* cubic Ag₃Sb (Pm3̄m, cubic): optB88-vdW volume 20.0 Å³ per atom; vs lab value: Ag3Sb (Pmm2): volume 18.69 Å³/atom (diffraction)
* rhombohedral ZnHgSeTe (R3m, rhombohedral), with the lattice vectors of CdHgSeTe: PET-OMat-S (machine-learned potential) lowest optical phonon at the zone centre (negative if imaginary) 35.30 cm⁻¹
* tetragonal KBiSn₂O₆ (P4/mmm, tetragonal): DFT (LDA) calculated band gap 1.56 eV
* purple plague (AuAl₂), uniaxially strained by +1.6% along [001], zero transverse strain: DFT-PBEsol (remark: without LO-TO splitting) highest zone-center phonon 263 cm⁻¹